HSE06 run on monoclinic GeAs (C2/m) finished: calculated smallest direct band-gap energy E_g,dir = 0.95 eV, calculated energy gap including spin-orbit interaction = 0.94 eV [measured: band gap = 0.8 eV (monoclinic layered, single crystal, 77 K, scanning tunnelling spectroscopy)]
r2SCAN+rVV10 run on monoclinic SnTl2Cl2F4 (C2/m) finished: calculated smallest direct band-gap energy E_g,dir = 4.03 eV, calculated energy gap including spin-orbit interaction = 3.66 eV
HSE06 run on monoclinic In5CuSe8 (C2) finished: calculated smallest direct band-gap energy E_g,dir = 1.04 eV, calculated energy gap including spin-orbit interaction = 1.03 eV [measured: In5CuSe8 (P-42m): band gap = 1.32 eV (film); In5CuSe8 (phase not stated): optical gap = 1.32 eV (ordered vacancy compound)]
HSE06 run on Rb2SrU2O7 (I4/mmm) finished: calculated smallest direct band-gap energy E_g,dir = 3.79 eV